Calculated properties

monoclinic Al4P3As in Cm, monoclinic, V_As[0] center, 32-site supercell / HSE06 / calculated maximum bandgap in the neighbourhood of the Fermi energy: 1.144 eV / calculated E_LUMO − E_HOMO: 0.802 eV / net μ_spin per cell: 1 μB / maximum local spin moment: 0.057 μB
rhombohedral MgZnO2 in R3m, rhombohedral, La_Mg center (site 1 of 2), 1-in-8 replacement / PBE / calculated maximum bandgap in the neighbourhood of the Fermi energy: 1.409 eV / calculated E_LUMO − E_HOMO: 0.000 eV; vs measured: Mg0.5Zn0.5O (alloy): band gap = 4.5 eV (film, metastable solid solution)
cubic AlIn3N4 in P-43m, cubic / WC / calculated maximum bandgap in the neighbourhood of the Fermi energy: 0.475 eV / calculated E_LUMO − E_HOMO: 0.475 eV
layered Li2MnO3 in C2/m, neutral O vacancy (site 2 of 2), 36-atom cell / PBEsol / calculated maximum bandgap in the neighbourhood of the Fermi energy: 1.213 eV / calculated E_LUMO − E_HOMO: 1.213 eV; vs measured: undoped Li2MnO3 (C2/m): optical gap = 2.03 eV (roughly, at an unstated temperature, from the optical absorption edge)
tetragonal PbO, V_O[0] center, biaxial ε∥ = -1.5% on (001), 32 atoms/cell / HSE06@PBE / calculated maximum bandgap in the neighbourhood of the Fermi energy: 0.697 eV / calculated E_LUMO − E_HOMO: 0.513 eV; vs measured: undoped PbO (α-PbO litharge, tetragonal, P4/nmm): band gap = 1.92 eV
α-Al2O3, O_i[0] center, 40-site supercell / PBE / calculated maximum bandgap in the neighbourhood of the Fermi energy: 4.813 eV / calculated E_LUMO − E_HOMO: 4.813 eV; vs measured: undoped Al2O3 (hR10, R-3c): band gap = 8.7 eV (ceramic, >99% purity)
monoclinic Al5PAs4 in Cm, monoclinic / LDA / calculated maximum bandgap in the neighbourhood of the Fermi energy: 1.486 eV / calculated E_LUMO − E_HOMO: 1.486 eV
rhombohedral InAlS3 in R3c, rhombohedral, Sn_In center, 1-in-6 replacement / HSE06 / calculated maximum bandgap in the neighbourhood of the Fermi energy: 1.200 eV / calculated E_LUMO − E_HOMO: 0.099 eV / maximum local spin moment: 0.256 μB
tetragonal potassium acid fluoride, Rb incorporated on the K sublattice, 1 out of 8 / HSE06@PBE / calculated maximum bandgap in the neighbourhood of the Fermi energy: 9.413 eV / calculated E_LUMO − E_HOMO: 9.413 eV
trigonal NaS in P31m, trigonal, V_S[0] center (site 2 of 2), 36-site supercell / HSE06@PBE / calculated maximum bandgap in the neighbourhood of the Fermi energy: 2.244 eV / calculated E_LUMO − E_HOMO: 2.244 eV
BN, Ge_B center in a sheet, 1-in-16 replacement / HSE06 / calculated maximum bandgap in the neighbourhood of the Fermi energy: 2.689 eV / calculated E_LUMO − E_HOMO: 2.213 eV / net μ_spin per cell: 1 μB / maximum local spin moment: 0.330 μB
orthorhombic SnGe2SiO8 in Cmm2, orthorhombic, V_O[0] center (next to 1 Ge, 1 Si and 1 Sn), 24-site supercell / HSEsol / calculated maximum bandgap in the neighbourhood of the Fermi energy: 2.579 eV / calculated E_LUMO − E_HOMO: 2.579 eV
3R-CuRhO2 / r²SCAN / calculated maximum bandgap in the neighbourhood of the Fermi energy: 1.030 eV / calculated E_LUMO − E_HOMO: 1.030 eV; vs measured: band gap = 1.9 eV (3-layer polytype, powder, absorption edge in diffuse reflectance)
cubic PtSnS in P2_13, cubic / rSCAN / calculated maximum bandgap in the neighbourhood of the Fermi energy: 0.802 eV / calculated E_LUMO − E_HOMO: 0.802 eV
monoclinic InGaAl2N4 in Cm, monoclinic, Ga_i[0] center, 32-site supercell / PBE0 / calculated maximum bandgap in the neighbourhood of the Fermi energy: 1.625 eV / calculated E_LUMO − E_HOMO: 0.000 eV
trigonal GaAl2Sb3 in P3m1, trigonal / r²SCAN+D3(BJ) / calculated maximum bandgap in the neighbourhood of the Fermi energy: 0.902 eV / calculated E_LUMO − E_HOMO: 0.902 eV